DFT results

Hf-Ir-Al compound HfIrAl5 [P4/mmm]; Ziman's formula (on r2SCAN's electron-phonon coupling, with PBEsol's spin-orbit correction); phonon-limited temperature coefficient of resistivity α (300 K) 0.373 % per K
chalcopyrite AgGaSe2 [I-42d]; r²SCAN; formation enthalpy -0.54 eV per atom [expt.: formation enthalpy = -239.4 kJ/mol, or -0.6203 eV/atom (298 K, EMF)]
rubidium metavanadate [Pbcm]; r2SCAN+rVV10; mean atomic volume 16.6 A^3/atom [expt.: volume = 17.18 Å³/atom (diffraction)]
Sc6VO12 (scandium vanadium oxide) [R-3]; r2SCAN, with independent particles; imaginary part of the film's refractive index at 193 nm 1.04; real part of the film's complex refractive index at 193 nm 2.42